Computed values

Ge<sub>2</sub>Si<sub>3</sub>Sn (space group Imm2), (001) in-plane biaxial strain of -1% by GFN1-xTB (tight binding) -> V/N 24.0 Å³ per atom
MgAl2O4 spinel (space group Fd-3m) by r²SCAN -> V/N 9.4 Å³ per atom [experiment: volume 9.87 Å³/atom (diffraction)]
HfZrCrN3 (space group I4mm) by r²SCAN (remark: doubtful: it includes the strain energy of another functional's geometry) -> E<sub>form</sub> -1.53 eV/atom
thortveitite-type cadmium pyroarsenate, under uniaxial strain of -3.6% in the [001] direction, other dimensions fixed by GGA-PBEsol -> average nearest-neighbour interatomic distance 1.788 Å, minimum first-shell distance around Cd 2.207 Å, first-shell Cd bond distance (max.) 2.308 Å
silver iodide, atomically thin sheet by PET-OMat-S (machine-learned potential) -> E<sub>form</sub> -0.36 eV/atom
AlAsIn<sub>2</sub>P<sub>2</sub> (space group P3m1) by GFN1-xTB (tight binding) -> min. optical phonon freq. at Γ (imag. as negative) 30.72 cm⁻¹
Bi2Rh2O7 (space group Fd-3m) by SevenNet-l3i5 (machine-learned potential) -> V/N 12.8 Å³ per atom
PbGeC2 (space group P3m1), on the lattice of PbSiC2 by PET-MAD-S 1.6 (machine-learned potential) -> elastic stiffness coefficient c<sub>44</sub> 72.56 GPa, ν<sub>VRH</sub> 0.279, longitudinal sound velocity v<sub>l</sub> (polycrystalline) 5.797 km/s, aggregate shear-wave velocity V<sub>S</sub> 3.210 km/s, θ<sub>D</sub> from the mean sound velocity 439.8 K
monoclinic ZrO2 (space group P21/c), +1.6% biaxial strain in the (010) plane, other dimensions held by rev-vdW-DF2 (remark: doubtful) -> conduction-band effective mass 2.38 m0
K<sub>2</sub>NbO<sub>6</sub>Ta (space group P4/mmm), (110) in-plane biaxial strain of +1% by GGA-PBE -> V/N 13.2 Å³ per atom
GeO<sub>4</sub>Te (space group Cmmm), pressurized to 15 GPa by GGA-PBE -> calculated bandgap 0.52 eV
CuPt-ordered GaInSb<sub>2</sub> (space group R3m), under uniaxial strain of -1% in the [11-20] direction by r²SCAN (remark: doubtful: it includes the strain energy of another functional's geometry) -> strain energy per atom 1.300 meV atom⁻¹
γ-Ge3N4 (space group Fd-3m), -0.75% biaxial strain in the (001) plane by r²SCAN -> V/N 9.8 Å³ per atom
CdHgS<sub>2</sub> (space group P-4m2) by PBE+D4 (remark: doubtful: the gap is so narrow that the bands may be inverted) -> directional harmonic mean hole mass ⟨1/m<sub>h</sub>*⟩⁻¹ 0.107 m0
NaSH (space group Pbcm) by PBE0@PBE -> calculated minimum direct band gap 4.947 eV
B27 iron monoboride, (001) in-plane biaxial strain of +2% by PET-OMat-S (machine-learned potential) -> strain energy per atom 8.578 meV atom⁻¹, mean in-plane stress σ<sub>∥</sub> (positive = tensile) 8.430 GPa
AuH<sub>2</sub>InO<sub>4</sub> (space group Pm) by GGA-PBE -> electronic density of states near the Fermi level (within about 0.2 eV) 0.301 states/eV per atom
Al<sub>3</sub>Ga<sub>3</sub>N<sub>2</sub>P<sub>4</sub> (space group Cm), (010) in-plane biaxial strain of -1.6% by SevenNet-0+D3(BJ) (machine-learned potential) -> V/N 17.0 Å³ per atom
CoPt<sub>3</sub>Si<sub>8</sub> (space group Cmmm), under uniaxial strain of +3% in the [001] direction, other dimensions fixed by GGA-PBE (remark: doubtful) -> strain energy per atom 9.073 meV atom⁻¹
C<sub>5</sub>Ta<sub>2</sub>Zr<sub>3</sub> (space group P-6m2) by SevenNet-l3i5 (machine-learned potential) -> E<sub>form</sub> -0.18 eV/atom
Ge<sub>2</sub>Si<sub>3</sub> (space group C2/m) by GFN1-xTB (tight binding) (remark: doubtful: the gap is so narrow that the bands may be inverted) -> conduction-band effective mass 0.32 m0
BGa<sub>2</sub>InN<sub>4</sub> (space group Cm), pressurized to 20 GPa by GFN1-xTB (tight binding) -> V/N 10.4 Å³ per atom
BiClCuP (space group P3m1) by LDA (remark: doubtful: the cell is unstable against strain in DFT) -> bulk elastic modulus 56 GPa
AgAu<sub>2</sub>Cu (space group Fm-3m) by PET-OMat-S (machine-learned potential) -> min. optical phonon freq. at Γ (imag. as negative) 84.15 cm⁻¹